DFT results

formula; symmetry; system; theory; remark; result; experiment
RuAl2; I4/mmm; +1% uniaxial strain along [110]; TASK; -; "reflectance at 589 nm 39.96 %; refractive index at 589 nm 4.322; extinction coefficient at 589 nm 0.686; refractive index at 193 nm 2.201; extinction coefficient at 193 nm 2.478"; -
wolframite-type WMgO4; -; -; r2SCAN meta-GGA; -; calculated band gap 3.7 eV; band gap 4.06 eV (wolframite, direct, optical absorption)
Al4NiPt4Ru; No. 38; -; HSE12s; -; calculated band gap 0.0 eV; -
Au3MnTi4; No. 123; in the unit cell of Ti4MnCu3; r2SCAN meta-GGA; -; net moment 0.3 μB/atom; -
CrV6Ge; No. 147; -; PET-OMat-S (machine-learned potential); -; energy of formation -0.2 eV/atom; -
Ga4Al3N4As3; No. 44; -; MACE-MPA-0 (machine-learned potential); "doubtful: it relaxed to a cell whose proportions differ from the given one's by over 8%; without LO-TO splitting"; top optical phonon 575 cm-1; -
CuCaO2; No. 65; -3% isotropic strain within the (010) plane; GGA-PBEsol; -; volume 11 Å³/atom; -
GaAs5; No. 9; -; optB88-vdW; -; volume 26 Å³/atom; -
C8H20Cu2I2N4S4; No. 2; pressurized to 0.5 GPa; r²SCAN+D4+SOC; -; calculated band gap 2.2 eV; -
Cu4P2O9; No. 62; in the unit cell of Ni4P2O9; r2SCAN meta-GGA; -; "mean distance to the nearest neighbour 1.662 Å; mean distance from the Cu site to its 5 nearest neighbours 2.048 Å"; -
In2CuAg2Co; No. 156; -; SevenNet-0 (machine-learned potential); -; volume 17 Å³/atom; -
Ta2NaKO6; No. 38; -1.5% isotropic strain within the (100) plane; GGA-PBEsol; -; strain normal to the (100) plane 0.506 %; -
ordered GaTe0.25S0.75; No. 6; P1 atomic arrangement with 39% mixed pairs; rev-vdW-DF2; -; "hole mass (harmonic mean over directions) 0.340 m_e; energy relative to the Cm order -0.131 meV/atom"; -
PbRbP; No. 186; -; HSE06 hybrid DFT; -; "calculated smallest direct gap 0.957 eV; hole mass (harmonic mean over directions) 0.452 m_e"; -
rhombohedral SnCdO3; -; +1.2% axial strain in the [1-100] direction; PET-MAD-S 1.6 (machine-learned potential); -; volume 13 Å³/atom; -
BiO2; P42/mnm; started as rutile; r2SCAN meta-GGA; -; volume 15 Å³/atom; BiO2 (P21/m): volume 23.80 Å³/atom (298 K, diffraction)
KHCl2; No. 11; in the unit cell of TlHCl2; HSE06 hybrid DFT; -; calculated smallest direct gap 6.688 eV; -
MnCd3Te4; No. 160; opposite spins on successive (10-10) layers; TASK; -; net moment 0.0 μB/atom; -
C2H12Ga2N2; P21/c; -; PET-OMat-S+D3(BJ) (machine-learned potential); -; lowest optical phonon at the zone centre (negative if imaginary) -51.32 cm⁻¹; -
ZnAgCaSi2; No. 119; -; GGA-PBEsol; without LO-TO splitting; top optical phonon 456 cm-1; -
LaCl3; No. 194; -; r2SCAN meta-GGA; -; volume 25 Å³/atom; -
In2Al4P3Sb3; P3m1; -3% biaxial strain in the (0001) plane, other dimensions held; PET-MAD-S 1.6 (machine-learned potential); -; "energy relative to the unstrained cell 21.98 meV/atom; mean in-plane stress, positive in tension -4.721 GPa"; -
ordered Mo0.5W0.5O3; No. 99; -1% isotropic strain within the (001) plane; r2SCAN meta-GGA; -; "lattice constant a 5.244 Å; density 5.588 g/cm³; mean distance to the nearest neighbour 1.803 Å; longest distance from Mo to its first shell of neighbours 1.880 Å; strain normal to the (001) plane 1.186 %"; -
Au2Ti; No. 139; +1.5% isotropic strain within the (110) plane; AM05; doubtful: the smearing may have much effect on the result; net moment 0.1 μB/atom; -